Simulation summary

Sr2N (space group R-3m), (11-20) surface, 9.5 Å film by PBE -> work function Φ 2.23 eV
ZrHfSe2Te2 (space group Pm) by PBE+D3(BJ) -> volume per atom 26.4 Å³ per atom
Ge2Sb2Se5 (space group P-3m1), 2D slab, 1L nanosheet by r²SCAN+rVV10 -> conduction band minimum below the vacuum level 4.59 eV
Ag3Au (space group R-3m), (11-20) surface, 4.3 Å thin film by PBEsol -> surface energy γ 1.22 J/m²
Nb2O5 (space group Pmmn), (010) surface, 19.3 Å thin film by PBEsol -> ionization potential (IP) 5.85 eV [experiment: Nb2O5 (phase not stated): ionisation energy = 7.79 eV]
MoZrSe4 (space group P-6m2), Te at the Se position (TeSe) (next to 3 Zr), 1 of 16 replaced by r²SCAN+SOC (remark: doubtful: the average over energy may be far from the value at the Fermi level itself, and can even change the other way) -> DOS near EF (about ±0.4 eV) 0.208 states/eV per atom
Ga2Al2As3Sb (space group R3m), (11-20) surface, 4.2 Å film by LDA (remark: doubtful: it includes the strain energy of another functional's geometry) -> surface energy γ 0.62 J/m²
tetragonal InTe, (101) surface, 5.5 Å thin film by rev-vdW-DF2 -> conduction band minimum below the vacuum level 4.37 eV
HfSnSSe3 (space group P3m1) by WC -> calculated largest spacing between adjacent energy levels near the Fermi level 0.403 eV, calculated HOMO-LUMO gap 0.403 eV
ordered Sn0.25Ge0.75 (space group P3m1), (11-20) surface, slab thickness 8.3 Å, H-passivated by PBEsol -> film thickness t between the outermost non-hydrogen atom centers 6.410 Å, minimum interatomic distance excluding H atoms 2.449 Å
Zn4Se2STe (space group Pm) by PBEsol -> volume per atom 22.9 Å³ per atom
YLuSi2O7 (space group C2) by PBEsol -> directionally averaged hole effective mass (harmonic mean) 2.568 m0, isotropic shear modulus μ (Hill approximation) 62.46 GPa, aggregate Young's modulus Y (VRH) 164.3 GPa, highest phonon frequency at q = 0 for the cell used in the calculation 1062 cm-1, ΔH_mix relative to Lu2Si2O7 (C2/m) and Y2Si2O7 (C2/m) -0.384 meV per atom
AlNaI4 (space group Pnma), neutral I vacancy (VI) (site 1 of 3), 24-site supercell by BLYP+D3(BJ) -> net spin magnetization integrated over the cell 1 Bohr magnetons, max. atomic spin moment ms 0.656 Bohr magnetons
LaAgOS (space group P4/nmm), (100) surface, 16.4 Å film by PBE+D3(BJ) -> ionization potential (IP) 4.01 eV
ordered Ga0.5Al0.5P (space group P3m1), (11-20) surface, 7.7 Å thin film by PBEsol -> conduction band minimum below the vacuum level 4.00 eV
Cs4HfZrI8Br4 (space group C2/m) by PBEsol (remark: doubtful) -> average electron effective mass 1.11 m0
Sn4Ge3C (space group P-43m) by SevenNet-l3i5 (machine-learned potential) -> volume per atom 25.7 Å³ per atom
ordered Sc0.8Al0.2N (space group Immm), (010) surface, 8.9 Å thin film by r²SCAN -> conduction band minimum below the vacuum level 3.02 eV
Sn3PbO4 (space group Amm2), 2D slab, 2-layer by HSE06@PBE -> calculated Eg (direct) 2.540 eV
InCuSSe (space group R3m), (11-20) surface, 4.0 Å thin film by PBE -> mean distance to the closest neighbouring atom 2.364 Å, separation of the film's two opposite outermost atomic planes 2.479 Å, shortest interatomic distance 2.218 Å
ordered Hf0.75Ti0.25N (space group Cmmm), W at the Hf position (WHf) (site 1 of 2), 8.33% W doping by PBE -> DOS near EF (about ±0.4 eV) 0.354 states/eV per atom
zinc-blende InP (space group F-43m), (110) surface, 6.3 Å film by LDA (remark: doubtful: it includes the strain energy of another functional's geometry) -> surface energy γ 0.82 J/m² [experiment: surface energy = 0.86 J/m² (single crystal, (110) face, indentation bend fracture)]
ordered PbS0.5Se0.5 (space group R-3m), neutral Pb vacancy (VPb), 28-site supercell by optB88-vdW -> calculated largest spacing between adjacent energy levels near the Fermi level 0.919 eV, calculated HOMO-LUMO gap 0.000 eV [experiment: undoped PbS0.5Se0.5 (alloy, Fm-3m): band gap = 0.33 eV (300 K)]
SnC2Si2 (space group Cm) by LDA -> DOS near EF (about ±0.4 eV) 0.228 states/eV per atom
GeBiSbTe4 (space group R3m), 2D slab, 1L nanosheet by r²SCAN+rVV10 (remark: doubtful) -> conduction band minimum below the vacuum level 4.21 eV
Li2VAlO4, (100) film, about 10 Å thick (on the ordered crystal's own axes), with Cr for the outermost V by PBEsol -> work function Φ 3.24 eV
Hf2ReIr (space group Fm-3m), neutral O interstitial, 32-atom cell, from the pure elements by SevenNet-0 (machine-learned potential) -> formation energy -0.34 eV
Pd3PtZr4Si3Ge (space group Pm) by PBE -> crystallographic density Dx 8.540 g/cm3, mean distance to the closest neighbouring atom 2.595 Å, lattice parameter a 6.667 Å, b 3.935 Å, c-axis lattice parameter 7.680 Å, ∠(a, c) of the conventional cell 90.19 deg
ordered Hf0.5Zr0.5O2 (space group Pc) by PBEsol -> ΔEf -3.54 eV atom⁻¹
ordered GaTe0.5Se0.5 (space group P3m1), 2D slab, 3-layer by PBE+D3(BJ) -> energy of cleavage 0.33 J/m²
WC-type MoN by PBE -> volume per atom 10.2 Å³ per atom [experiment: MoN (P63mc): volume = 10.01 Å³/atom (diffraction)]
PbSiGe2 (space group Pmn2_1), (010) surface, 8.5 Å thin film by PBEsol -> surface energy γ 0.63 J/m²